Compound  Space group  System  experiment  Functional  Remark  Result
CuAgCl2  P3m1  ε_biax = +3.6% in the (0001) plane, all other strains zero  -  r²SCAN  doubtful  hole mass (harmonic mean over directions) 1.318 m_e
IrAuAg2  Pmm2  -  -  PET-OMat-S (machine-learned potential)  -  lowest optical phonon at the zone centre (negative if imaginary) 39.07 cm⁻¹
α-alane (AlH3)  -  P = 1.5 GPa  AlH3 (Pnnm) at ambient pressure: volume 9.52 Å³/atom (293 K, diffraction)  GGA-PBE  -  volume 8.1 Å³/atom
Sc2InN3  P-3m1  -  -  GW (G₀W₀@PBEsol)  -  calculated smallest direct gap 3.293 eV
orthorhombic Ag2SO4  Fddd  biaxial ε∥ = -1%, (100) plane  -  r²SCAN  -  hole mass (harmonic mean over directions) 1.365 m_e; energy relative to the unstrained cell 0.794 meV/atom; mean in-plane stress, positive in tension -0.772 GPa
MoO3  -  sheet  -  HSE06@PBE  -  calculated band gap 3.23 eV
Mo2W2Se7Te  P3m1  -  -  DFT-LDA  -  calculated smallest direct gap 0.898 eV
ZnCdO2  R3m  under uniaxial strain of +3% in the [0001] direction  -  B3LYP  -  calculated smallest direct gap 1.622 eV
HfSeS  P-3m1  -1.5% biaxial strain in the (0001) plane  -  PBE+D3(BJ)  -  strain normal to the (0001) plane 0.610 %
low quartz (SiO2)  -  P = 3 GPa  SiO2 (quartz, P3121) at ambient pressure: refractive index 1.543 (single crystal, at 755 nm), size of the birefringence 0.009 (amethyst quartz); SiO2 (α-quartz, P3121) at ambient pressure: electronic permittivity 2.4  GGA-PBE  -  lowest optical phonon at the zone centre (negative if imaginary) 130.4 cm⁻¹; mean electronic relative permittivity 2.533; long-wavelength refractive index (mean over directions) 1.591; birefringence (extraordinary less ordinary index) 0.011
paraelectric NbLiO3  -  -  NbLiO3 (R3c): smallest direct gap 4.12 eV (optical absorption)  mBJ  -  calculated smallest direct gap 3.473 eV
Ag2Cr6Na3O12  P-1  -  -  r²SCAN  -  net magnetic moment 0.74 μB/atom